DFT (PBEsol) run on layered LiCrO2, nonmagnetic calculation finished: mean atomic volume = 7.8 Å^3/atom; vs experiment: LiCrO2 (R-3m): volume 8.76 Å³/atom (diffraction)
DFT (LDA) run on CaMgNiGa2 (P4/mmm), at 6 GPa finished: D(E) averaged from about 0.2 eV below to about 0.2 eV above EF = 0.485 states/eV per atom